Computed values

We ran DFT-r2SCAN on PSb2Sr3 (space group P-62m) (at the lattice parameters of Ba3Sb2P) and found that its calculated direct band gap is 1.058 eV.
When C2H4N4 (space group P21/c) is calculated with N12, the calculated direct band gap is 5.072 eV.
When AlLaO8Ta2 (space group P2) is calculated with DFT-HSE06, the calculated direct band gap is 5.365 eV and the 50th-percentile optical transition energy is 9.950 eV.
We ran HSE06+D3 on MoSe2 (space group P-6m2) (at 0.5 GPa) and found that its calculated direct band gap is 2.026 eV and its 50th-percentile optical transition energy is 4.836 eV. Experiment gives MoSe2 (P63/mmc) at ambient pressure a smallest direct gap of 1.54 eV (spectroscopic ellipsometry).
We ran DFT-HSE06 on SrLa2Se2F4 (space group I4/mmm) and found that its calculated direct band gap is 2.193 eV.
When C10H10I2CdN6O2 (space group P-1) is calculated with DD-r2SCANH, the calculated direct band gap is 4.069 eV.
We ran HSE12s on Zn4Sn3SiP8 (space group C2) (+2.4% biaxial strain in the (001) plane) and found that its calculated direct band gap is 1.742 eV.
When Sb2S7 (space group P-1) (-2% biaxial strain in the (001) plane) is calculated with HSE06+D3(BJ), the calculated direct band gap is 1.911 eV.
We ran DFT-PBEsol on F3La (space group P6_3/m) and found that its calculated direct band gap is 6.720 eV. In experiments on F3La (P-3c1), the band gap is 9.7 eV.
When r-BN (at 4.5 GPa) is calculated with DFT-HSE06, the calculated direct band gap is 6.170 eV. In the lab, BN (hexagonal (layered), P63/mmc) shows a smallest direct gap of 6.42 eV (film, 300 K, photocurrent excitation spectroscopy).
We ran B3LYP on CuLuP2Se6 (space group P-31c) and found that its calculated direct band gap is 2.453 eV.
We ran DFT-HSE06 on RbNaCu4Cl4I2 (space group Pm) and found that its calculated direct band gap is 3.366 eV.